Computed values

crystal & space group & system & functional & remark & bulk modulus [GPa] & experimental value \\
\hline
Mg3Ag2Te4 & P-43m & - & PET-OMat-S (machine-learned potential) & - & 38 & - \\
Mo$_2$PtNi & Pmmm & - & PET-OMat-S (machine-learned potential) & - & 238 & - \\
IrP3 & Im-3 & on the lattice of IrAs3 & PBEsol & - & 73 & - \\
CdCuS$_2$ & P3m1 & - & PET-MAD-S 1.6 (machine-learned potential) & - & 67 & - \\
CuTi & Cmcm & - & PET-MAD-S 1.6 (machine-learned potential) & doubtful: it relaxed to a cell whose proportions differ from the given one's by over 8% & 122 & - \\
Ta$_2$Nb$_5$N$_7$ & C2/m & - & MACE-MPA-0 (machine-learned potential) & - & 224 & - \\
ScGa$_3$O$_6$ & R3 & - & MACE-MPA-0 (machine-learned potential) & - & 181 & - \\
Au3Ag & Pm-3m & on the lattice of Au3Zn & PET-OMat-S (machine-learned potential) & - & 151 & - \\
KLiVF$_6$ & F$\bar{4}$3m & - & PET-OMat-S (machine-learned potential) & - & 36 & - \\
WC & P63mc & on the lattice of WN & PET-MAD-S 1.6 (machine-learned potential) & - & 330 & WC (P-6m2): bulk modulus = 383.8 GPa (polycrystal, ultrasonic velocities to 14 GPa) \\
Ni3Ru & R-3m & - & PET-OMat-S (machine-learned potential) & - & 218 & - \\
In$_3$B$_5$As$_8$ & Pm & - & PET-MAD-S 1.6 (machine-learned potential) & - & 29 & - \\
W & - & - & PBE & - & 305 & bulk modulus = 314 GPa (bcc) \\
Zn6SSe5 & P3m1 & - & PET-MAD-S 1.6 (machine-learned potential) & - & 63 & - \\
Zr$_5$SiN$_8$ & I$\bar{4}$ & - & PET-OMat-S (machine-learned potential) & - & 111 & - \\
Cs$_2$WI$_6$ & Fm$\bar{3}$m & - & PBEsol & - & 13 & - \\
NaAuO & Cmme & - & r2SCAN & - & 48 & - \\
SrMgSe$_2$ & R$\bar{3}$m & - & PET-OMat-S+D3(BJ) (machine-learned potential) & - & 54 & - \\
ordered HgSe$_{0.5}$Te$_{0.5}$ & R3m & - & Stillinger-Weber (force field) & - & 46 & - \\
LaGd$_3$S$_6$ & P3m1 & - & MACE-MPA-0 (machine-learned potential) & - & 65 & - \\
Hf$_2$NP & R$\bar{3}$m & - & PET-OMat-S (machine-learned potential) & - & 185 & - \\
GaYN2 & P3m1 & - & PBE & - & 118 & - \\
Ge3As4 & Fd-3m & - & PBE & - & 60 & - \\
Fe$_5$Pt$_3$Ni$_2$ & P4/mmm & - & SevenNet-0 (machine-learned potential) & - & 193 & - \\